Calculated properties

* diantimony tritelluride, 2D slab: PBEsol mean in-plane Young's modulus of the sheet 58.37 N/m
* CrTiCN [R3m, No. 160], -1% equibiaxial strain in (0001): SevenNet-l3i5 (machine-learned potential) energy relative to the unstrained cell 2.943 meV/atom, mean in-plane stress, positive in tension -5.057 GPa
* Al4Se3Te3 [P2/m], +0.5% biaxial strain in the (001) plane: PBE+D3(BJ) longest distance from Se to its first shell of neighbours 2.845 Å, strain normal to the (001) plane -0.293 %
* WHf3Se2Te6 [P3m1, No. 156]: rev-vdW-DF2 lattice constant a 3.727 Å, lattice constant c 27.61 Å, density 8.212 g/cm³, mean distance to the nearest neighbour 2.793 Å
* brookite titanium(IV) oxide, +0.8% equibiaxial strain in (010): PBE0 calculated smallest direct gap 4.564 eV [lab value: unstrained TiO2 (brookite, Pbca): band gap 3.0 eV]
* Pt3Sb [I4/mmm]: PBEsol (remark: doubtful) density of states within about 0.2 eV of the Fermi level 0.178 states/eV per atom
* bcc elemental antimony: PBE (remark: doubtful: it includes the strain energy of another functional's geometry) energy relative to the R-3m structure 236.2 meV/atom
* cobaltosic oxide [Fd-3m, No. 227], -4.5% equibiaxial strain in (001): PBE largest spin moment on one atom 2.249 μB, mean in-plane stress, positive in tension -14.21 GPa [lab value: unstrained Co3O4 (normal spinel, Fd-3m): ordered moment 3.02 μB (for Co)]
* CaRuO2S [P4/mmm, No. 123]: PBEsol (remark: doubtful) magnetic moment 0.11 μB/atom
* Ga2NI [P-6m2, No. 187]: r2SCAN+rVV10 volume 21.4 Å³/atom
* ordered WS0.75Se1.25 [P3m1, No. 156], +2% equibiaxial strain in (0001): PET-OMat-S+D3(BJ) (machine-learned potential) energy relative to the unstrained cell 11.23 meV/atom, mean in-plane stress, positive in tension 4.605 GPa
* cadmium zinc arsenide (CdZn2As2) [P-42m, No. 111]: SevenNet-0 (machine-learned potential) (remark: without LO-TO splitting) highest zone-center phonon 171 cm-1
* WReS3Se, 2D slab, uniaxial strain ε_yy = -1.5%, y in-plane and ⊥ shortest lattice vector: rev-vdW-DF2 density of states within about 0.2 eV of the Fermi level 0.545 states/eV per atom
* intermetallic Cu4PtNi2Al [R-3m, No. 166], under 6 GPa pressure: PBEsol change in volume -2.936 %
* cubic zirconium(IV) oxide [Fm-3m, No. 225]: PBE0@PBE calculated smallest direct gap 6.366 eV [lab value: ZrO2 (monoclinic, P21/c): smallest direct gap 5.3 eV (electron energy loss spectroscopy)]
* tausonite (strontium titanium trioxide), -3% equibiaxial strain in (001): WC energy relative to the unstrained cell 29.30 meV/atom, mean in-plane stress, positive in tension -13.91 GPa